{"compound": "SnSi2Ge3", "space_group": "Imm2", "method": "SevenNet-l3i5 (machine-learned potential)", "cell volume per atom [A^3/atom]": 24.0}
{"compound": "Li4NH", "space_group": "#88", "method": "SevenNet-0 (machine-learned potential)", "cell volume per atom [A^3/atom]": 9.8, "experimental value": "volume = 9.79 Å³/atom (293 K, diffraction)"}
{"compound": "Y2ScGaN4", "space_group": "R3m", "method": "DFT-PBEsol", "cell volume per atom [A^3/atom]": 12.3}
{"compound": "MgGeO3", "space_group": "#12", "method": "DFT-PBEsol", "cell volume per atom [A^3/atom]": 11.0, "experimental value": "MgGeO3 (C2/c): volume = 10.88 Å³/atom (293 K, diffraction)"}
{"compound": "fcc Rh", "method": "DFT-PBEsol", "cell volume per atom [A^3/atom]": 13.6, "experimental value": "volume = 13.75 Å³/atom (diffraction)"}
{"compound": "Zn4Se2TeS", "space_group": "#121", "method": "DFT-PBEsol", "cell volume per atom [A^3/atom]": 22.8}
{"compound": "BAl5N6", "space_group": "P1", "method": "DFT-PBE", "cell volume per atom [A^3/atom]": 10.1}
{"compound": "Ga3PAsSb", "space_group": "#156", "method": "MACE-MPA-0 (machine-learned potential)", "cell volume per atom [A^3/atom]": 24.7}
{"compound": "CdS", "space_group": "#194", "method": "PET-OMAD-S+D3(BJ) (machine-learned potential)", "cell volume per atom [A^3/atom]": 19.4, "experimental value": "CdS (F-43m): volume = 24.81 Å³/atom (diffraction)"}
{"compound": "In5AlAsNSb4", "space_group": "#6", "method": "PET-OMAD-S (machine-learned potential)", "cell volume per atom [A^3/atom]": 28.7}
{"compound": "corundum-type In2O3", "method": "SevenNet-l3i5+D3(BJ) (machine-learned potential)", "cell volume per atom [A^3/atom]": 13.0, "experimental value": "volume = 12.61 Å³/atom (diffraction)"}
{"compound": "ThWB4", "space_group": "#65", "method": "PET-MAD-S 1.6 (machine-learned potential)", "cell volume per atom [A^3/atom]": 11.2}
{"compound": "rhombohedral LaAlO3", "space_group": "R-3c", "method": "DFT-PBEsol", "cell volume per atom [A^3/atom]": 11.0, "experimental value": "volume = 11.05 Å³/atom (diffraction)"}
{"compound": "Sr2MgWO6", "space_group": "I4/m", "method": "DFT-PBE", "cell volume per atom [A^3/atom]": 12.7}
{"compound": "NiRu3GeSi", "space_group": "Pmn21", "method": "DFT-PBEsol", "cell volume per atom [A^3/atom]": 12.7}
{"compound": "anti-Ruddlesden–Popper Ca4As2O", "method": "DFT-PBEsol", "cell volume per atom [A^3/atom]": 22.1}
{"compound": "Mg5ZnO6", "space_group": "C2/m", "method": "DFT-PBEsol", "cell volume per atom [A^3/atom]": 9.4}
{"compound": "Pb2ZrTiO6", "space_group": "#99", "method": "DFT-PBE", "cell volume per atom [A^3/atom]": 14.3}
{"compound": "RbMgH3", "space_group": "#221", "method": "DFT (LDA)", "cell volume per atom [A^3/atom]": 12.9}
{"compound": "Pd2PtAu2Ag", "space_group": "#38", "method": "EAM (force field)", "cell volume per atom [A^3/atom]": 15.8}
{"compound": "LiNiO6I", "space_group": "P312", "method": "PET-MAD-S 1.6 (machine-learned potential)", "cell volume per atom [A^3/atom]": 10.9}
{"compound": "BaSrTi2Te6", "space_group": "#187", "method": "DFT-r2SCAN", "cell volume per atom [A^3/atom]": 32.1}
{"compound": "PtGeO3", "space_group": "Cc", "method": "MACE-MPA-0 (machine-learned potential)", "cell volume per atom [A^3/atom]": 12.5}
{"compound": "FeNiB2", "space_group": "#38", "method": "DFT-PBE", "cell volume per atom [A^3/atom]": 8.0}